First-principles data

When BeGeSb2 in I-42d is calculated with r2SCAN (remark: doubtful), the c-axis phonon thermal conductivity κph at room temperature is 37.17 W/(m·K).
We ran rev-vdW-DF2 on GaS in R-3m (remark: doubtful: two programs disagree under rev-vdW-DF2) and found that its c-axis phonon thermal conductivity κph at room temperature is 2.599 W/(m·K). When GaS (P63/mmc) is measured, the thermal conductivity is 10 W/(m K) (single crystal, in the basal plane, 295 K, steady-state heat flow).